Simulation summary

With r2SCAN+rVV10, we obtain for K2PbS4U [P2/m, monoclinic] a volume per atom of 27.3 Å³ per atom.

With r2SCAN, we obtain for Ru3Sc2Sn [Cmmm, orthorhombic] a volume per atom of 16.3 Å³ per atom.

With r2SCAN, we obtain for Sc3Pt2Si4 [C2/m] a volume per atom of 16.8 Å³ per atom.

With r2SCAN, we obtain for CaSi2Y [Cmcm, orthorhombic] a volume per atom of 23.1 Å³ per atom.

Calculations on CuLaNiZn2 [Imm2, orthorhombic] with r2SCAN yield a volume per atom of 17.6 Å³ per atom.

Calculations on Li2NiO8P2 [Cm, monoclinic] with r2SCAN+U yield a volume per atom of 10.5 Å³ per atom.

With r2SCAN, we obtain for Y2Ir7B3 [P6/mmm] a volume per atom of 14.4 Å³ per atom.

With r2SCAN, we obtain for Ag2CeCsF8 [I422, tetragonal] a volume per atom of 17.4 Å³ per atom.

Calculations on AuGaV4 [Cmmm, orthorhombic] with r2SCAN yield a volume per atom of 14.6 Å³ per atom.

Calculations on MnNa2O6Ru [P2_1/c, monoclinic] with r2SCAN+U yield a volume per atom of 10.2 Å³ per atom.

Calculations on AgCrMo2O8 [P-3m1, trigonal] with r2SCAN+U yield a volume per atom of 14.6 Å³ per atom.

With r2SCAN+rVV10, we obtain for Br8CsSbZn2 [R-3, rhombohedral] a volume per atom of 31.7 Å³ per atom.

With r2SCAN+U+rVV10, we obtain for Cl6MnSbTl [P312, trigonal] a volume per atom of 29.7 Å³ per atom.

With r2SCAN, we obtain for Ir4Ta3Ti [P4/mmm, tetragonal] a volume per atom of 15.6 Å³ per atom.

Calculations on C24H24CoN6O4 [P-1, triclinic] with r2SCAN+rVV10 yield a volume per atom of 8.7 Å³ per atom.

Calculations on ordered HfSe1.5S0.5 [Pmn2_1, orthorhombic] with r2SCAN+rVV10 yield a volume per atom of 24.9 Å³ per atom.

With r2SCAN+rVV10, we obtain for Ba2YIn2Bi4 [C2/m] a volume per atom of 34.8 Å³ per atom.

With r2SCAN, we obtain for HfPdSi [P-62m] a volume per atom of 16.1 Å³ per atom. Experiment gives HfPdSi (Pnma) a volume of 16.05 Å³/atom (diffraction).

With r2SCAN+rVV10, we obtain for C12H9BrN4O [P-1, triclinic] a volume per atom of 10.2 Å³ per atom.

Calculations on Cl4CsTl [P2_1/c, monoclinic] with r2SCAN+rVV10 yield a volume per atom of 33.9 Å³ per atom.

With r2SCAN+rVV10, we obtain for C4H8Br4STe [P-1] a volume per atom of 16.0 Å³ per atom. In the lab, C4H8Br4STe (P-1) shows a volume of 16.05 Å³/atom (100 K, diffraction).

With r2SCAN, we obtain for Ba2Ca4N [I4/mmm, tetragonal] a volume per atom of 41.8 Å³ per atom.

Calculations on RhPt3 [Cmmm] with r2SCAN yield a volume per atom of 15.0 Å³ per atom.

Calculations on MgZrPtAu [F-43m] with r2SCAN yield a volume per atom of 18.0 Å³ per atom.